Simulation summary

CaNb2O6 (calcium metaniobate) in C2/m, No. 12, under biaxial strain of +1% in the (001) plane, other dimensions fixed by HSE06 → calculated E_gap 5.3 eV
Sr2STe in R-3m by HSE06 → calculated E_gap 2.4 eV
Sr2Ca in R-3m, No. 166 by HSE06 → calculated E_gap 0.0 eV
AgSc3As2Se2 in P-4m2, No. 115, with the lattice vectors of AgAl3As2Se2 by r²SCAN → calculated E_gap 0.9 eV
La4S2TeSeH4 in C2/m, No. 12, -0.75% biaxial strain parallel to (010) by HSE06 → calculated E_gap 2.7 eV
Hg8S6SeTe in R3m, on the lattice of Cd8S6SeTe by HSEsol → calculated E_gap 0.0 eV
Ca3Al2As4 in C2/c, No. 15, +1.2% biaxial strain parallel to (010) by DSH → calculated E_gap 1.9 eV
HfTa3CN3 in P3m1, No. 156 by HISS+SOC → calculated E_gap 0.0 eV
AlBN2 in Cm, No. 8, -0.5% biaxial strain parallel to (100) by HSE06 → calculated E_gap 4.3 eV
Cd2SeTe in I-42d by r²SCAN → calculated E_gap 1.0 eV
ScInS2 in R-3m, No. 166, under biaxial strain of -1.5% in the (0001) plane, other dimensions fixed by HSE06 → calculated E_gap 0.8 eV
SrPbSn2O6 in Imm2, No. 44 by HSE06 → calculated E_gap 2.7 eV
ordered CdS0.2Se0.2Te0.6 in R3m, No. 160, +0.8% strain applied along the [0001] axis by HSE06 → calculated E_gap 0.9 eV
Ba2CdIn in Immm, No. 71 by BEEF-vdW → calculated E_gap 0.0 eV
ordered In0.5Ga0.25Al0.25P in Pm, No. 6 by GW (G0W0 from HSE06) → calculated E_gap 2.1 eV; vs measured: In0.5Ga0.25Al0.25P (alloy, F-43m): band gap 2.25 eV (disordered alloy, at direct-indirect crossover composition)
WMo5 in P-3m1, No. 164 by HSE06 → calculated E_gap 0.0 eV
HfRhCuAl in F-43m by HISS → calculated E_gap 0.0 eV
Ni2Si in Fm-3m, on the lattice of Ir2Si by GGA-PBEsol → calculated E_gap 0.0 eV; vs measured: unstrained Ni2Si (Pnma): band gap 0 eV (metallic, no gap)
IrPtAl2 in P4/mmm by GGA-PBEsol → calculated E_gap 0.0 eV
CuAl2-type iron digermanide, at 9 GPa by rMGGAC → calculated E_gap 0.0 eV; vs measured: FeGe2 (I4/mcm) at ambient pressure: band gap 0 eV (metallic, no gap)
CaAg4P2 in Cmmm, No. 65, +1.6% biaxial strain parallel to (001) by vdW-DF-C09 → calculated E_gap 0.0 eV
ZrVCo in Imma by WC → calculated E_gap 0.0 eV
BSeCl in Amm2, -1% uniaxial strain along [010] by r²SCAN+D3(BJ) → calculated E_gap 2.2 eV
NbIrCuAl in F-43m, No. 216 by HSE06 → calculated E_gap 0.5 eV
Ti2Pt2NiCuAl2 in P-4m2 by HSEsol → calculated E_gap 0.0 eV
IrPt in R-3m, No. 166 by r²SCAN → calculated E_gap 0.0 eV
CsCl-type TiCo by r²SCAN+SOC → calculated E_gap 0.0 eV; vs measured: band gap 0 eV (a metal, no gap)
LaCuOTe in P4/nmm, on the lattice of AcCuOTe by HISS → calculated E_gap 2.6 eV; vs measured: unstrained LaCuOTe (P4/nmm): band gap 2.31 eV (298 K, bulk sample)
CuIn2AsSe2 in I-4m2 by B1WC → calculated E_gap 0.3 eV
Zn2SnO4 (dizinc stannate) in Cmmm, No. 65 by HSE06 → calculated E_gap 2.5 eV
ordered GaP0.25As0.5Sb0.25 in I-4, No. 82, -2% strain applied along the [110] axis by LC-ωPBE → calculated E_gap 5.5 eV
Cs2TlCl5 in I4mm by HSE06 → calculated E_gap 3.4 eV